Simulation summary

tetragonal Cs2SnCl4I2 (space group #139) by DFT (r2SCAN) -> volume per atom 36.8 Å³ per atom
AsCrF6 (space group R-3) by PBEsol+U -> largest atomic spin magnetic moment 2.901 μB
orthorhombic Sr2AuCu (space group #38) by PET-MAD-S 1.6 (machine-learned potential) -> bulk modulus K 36 GPa
monoclinic ordered Cd0.5Mg0.5S0.5Se0.5 (space group #8) by r²SCAN+D3(BJ)-ATM -> effective mass of electrons 0.20 m_e
BaSn2 (space group Pnma) by HSE03 -> volume per atom 37.0 Å³ per atom; vs observed: BaSn2 (P-3m1): volume 34.65 Å³/atom (293 K, diffraction)
rhombohedral Ga3Al2N2As3 (space group #160) by SevenNet-l3i5 (machine-learned potential) -> volume per atom 18.4 Å³ per atom
RbIrS2 (space group R-3m) by DFT (r2SCAN) -> density 6.712 g/cm³, avg. NN distance rNN 2.623 Å, cell length a 3.734 Å, lattice parameter c 21.00 Å, average Rb-site bond length (6 nearest neighbors) 3.222 Å
D0a TiCu3, uniaxial [010] strain of -3% by EAM (force field) -> lowest optical phonon frequency at Γ (imaginary shown as negative) 72.26 1/cm
hexagonal Mg2InN (space group #194) by DFT (PBEsol) -> E_f -0.50 eV per atom
hexagonal ordered Sn0.5Ge0.5 (space group #187), uniaxial [0001] strain of +1.5% by DFT-LDA -> volume per atom 27.5 Å³ per atom
cubic V6ZnAu (space group #200) by DFT (r2SCAN) -> total magnetic moment per atom 0.41 μB/atom
tetragonal TaSiP (space group #129) by hybrid DFT (HSE06) (remark: without LO-TO splitting) -> highest-frequency Γ mode without LO–TO splitting 473 1/cm
orthorhombic LaZn2AlGe (space group #44) by DFT (PBEsol) -> bulk modulus K 83 GPa
tetragonal ZrTiAs (space group #139), at 5 GPa by MACE-MPA-0 (machine-learned potential) -> volume per atom 17.1 Å³ per atom
tetragonal AgMg2GaTe4 (space group #121) by hybrid DFT (HSE06) -> calculated electronic band gap 2.12 eV
cubic Mn3Pb (space group #221) by hybrid DFT (HSE06) (remark: not the ground state) -> volume per atom 20.3 Å³ per atom